Calculated properties

Compound, Space group, System, Method, Result, experiment
orthorhombic Sb2TiAlO6, Pmm2, P = 2.5 GPa, DFT (PBEsol), net magnetic moment 0.07 μB/atom, -
orthorhombic BaTiO3, Amm2, -, DFT (LDA), calculated smallest direct gap 2.829 eV, "BaTiO3 (tetragonal, P4mm): smallest direct gap = 3.13 eV (single crystal, 298 K, from k^2 extrapolation, optical absorption edge)"
Ba2ZnBi2, Ibam, -1.5% biaxial strain in the (010) plane, DFT (PBE), volume 37.7 Å³/atom, "unstrained Ba2ZnBi2 (Ibam): volume = 36.96 Å³/atom (200 K, diffraction)"
trigonal TaCrMoC3, P3m1, under biaxial strain of +2% in the (0001) plane, DFT (PBE), net magnetic moment 0.28 μB/atom, -
WMoS2Te2, -, "atomically thin sheet, +2% equibiaxial in-plane strain", DFT (r2SCAN), ionization energy 5.32 eV, -
zinc-blende InAs, F-43m, -, revPBE, volume 30.4 Å³/atom, volume = 27.79 Å³/atom (diffraction)
cubic AgAl3, Pm-3m, -, EAM (force field), volume 16.7 Å³/atom, -
MgB2ZrO6, R-3, -1.5% biaxial strain in the (0001) plane, DFT (PBEsol), calculated smallest direct gap 4.376 eV, -